{"formula": "trigonal In2Ga2PSb3", "sg": "P3m1, trigonal", "xc": "r²SCAN", "a-axis length [angstrom]": 4.361, "unit-cell parameter c [angstrom]": 14.46, "mass per unit volume [g cm⁻³]": 5.335, "avg. NN distance rNN [angstrom]": 2.652, "minimum first-shell distance around In [angstrom]": 2.563, "longest In–neighbour distance in the first coordination sphere [angstrom]": 2.804}
{"formula": "rhombohedral Al5N2PAs2", "sg": "R3m, rhombohedral", "case": "under 8 GPa", "xc": "r²SCAN", "a-axis length [angstrom]": 3.518, "unit-cell parameter c [angstrom]": 44.28, "mass per unit volume [g cm⁻³]": 3.607, "avg. NN distance rNN [angstrom]": 2.088, "minimum first-shell distance around Al [angstrom]": 1.856, "longest Al–neighbour distance in the first coordination sphere [angstrom]": 2.357}
{"formula": "trigonal CsCdTlCl6", "sg": "P312, trigonal", "xc": "r²SCAN", "a-axis length [angstrom]": 6.805, "unit-cell parameter c [angstrom]": 7.843, "mass per unit volume [g cm⁻³]": 3.497, "avg. NN distance rNN [angstrom]": 2.715, "minimum first-shell distance around Cs [angstrom]": 3.493, "longest Cs–neighbour distance in the first coordination sphere [angstrom]": 3.493}
{"formula": "hexagonal CoCN2", "sg": "P6_3/mmc, hexagonal", "case": "-2% equibiaxial strain in (0001)", "xc": "r²SCAN", "a-axis length [angstrom]": 2.928, "unit-cell parameter c [angstrom]": 9.232, "mass per unit volume [g cm⁻³]": 4.794, "avg. NN distance rNN [angstrom]": 1.425, "minimum first-shell distance around Co [angstrom]": 2.004, "longest Co–neighbour distance in the first coordination sphere [angstrom]": 2.004}
{"formula": "tetragonal Ba2Y2LiAg3", "sg": "I4mm, tetragonal", "xc": "r²SCAN", "a-axis length [angstrom]": 5.418, "unit-cell parameter c [angstrom]": 15.79, "mass per unit volume [g cm⁻³]": 5.612, "avg. NN distance rNN [angstrom]": 3.189, "minimum first-shell distance around Ag [angstrom]": 3.045, "longest Ag–neighbour distance in the first coordination sphere [angstrom]": 3.834}
{"formula": "orthorhombic BaAg2Sb4", "sg": "Fddd, orthorhombic", "xc": "GGA-PBEsol", "remark": "doubtful", "a-axis length [angstrom]": 7.215, "unit-cell parameter b [angstrom]": 9.591}
{"formula": "orthorhombic CdHg3Te4", "sg": "Pmm2, orthorhombic", "xc": "r²SCAN", "a-axis length [angstrom]": 4.648, "unit-cell parameter b [angstrom]": 9.290, "unit-cell parameter c [angstrom]": 6.566, "mass per unit volume [g cm⁻³]": 7.172, "avg. NN distance rNN [angstrom]": 2.842}
{"formula": "wolframite-type GaTaO4", "sg": "P2/c", "case": "+2.4% biaxial strain in the (001) plane", "xc": "HSE", "a-axis length [angstrom]": 4.706, "unit-cell parameter b [angstrom]": 5.706, "unit-cell parameter c [angstrom]": 4.870, "mass per unit volume [g cm⁻³]": 7.991, "avg. NN distance rNN [angstrom]": 1.933, "minimum first-shell distance around Ta [angstrom]": 1.906, "expt.": "GaTaO4 (P2/c): a = 4.592, b = 5.569, c = 4.965 Å (powder, Rietveld refinement, on the paper's own axes)"}